Simulation summary

formula & symmetry & case & method & volume per atom [Å3/atom] & measured \\
\hline
tetragonal intermetallic RuPt3 & P4/mmm & - & r2SCAN & 15 & - \\
hexagonal Ta2SiC & P6_3/mmc & - & LDA & 13 & - \\
cubic silver platinum antimonide (AgPtSb) & F-43m & - & mBEEF & 20 & - \\
monoclinic C2BiO3 & C2/m & - & rVV10 & 14 & - \\
monoclinic lanthanum iron silicide (LaFeSi2) & C2/m & - & r2SCAN+rVV10 & 18 & - \\
MgBe5S2Te4 & P3m1 & - & PBEsol & 21 & - \\
trigonal CuGaSe2 (CGSe) & P3m1 & - & rev-vdW-DF2 & 23 & CuGaSe2 (I-42d): volume 21.76 Å³/atom (293 K, diffraction) \\
cubic intermetallic Co4MnFe3 & Im-3m & - & r2SCAN & 11 & - \\
rhombohedral intermetallic BaSrPdZn & R3m & - & optB86b-vdW & 34 & - \\
Ge2N2O & Cmc21 & - & PBEsol & 14 & volume 13.68 Å³/atom (diffraction) \\
trigonal WZrS2Te2 & P3m1 & - & rev-vdW-DF2 & 24 & - \\
MgZn5O6 & P31m & - & PET-MAD-S 1.6+D3(BJ) (machine-learned potential) & 12 & - \\
orthorhombic TaCu3S2Te2 & Cmm2 & -3% uniaxial strain parallel to [010] & r2SCAN & 23 & - \\
CaRuNiO6 & P312 & - & HSE06 & 12 & - \\
tetragonal barium strontium magnesium oxide (Ba2SrMgO) & P4/mmm & - & vdW-DF & 34 & - \\
rhombohedral ordered Zr0.25Ti0.75S2 & R-3m & - & r2SCAN+rVV10 & 20 & - \\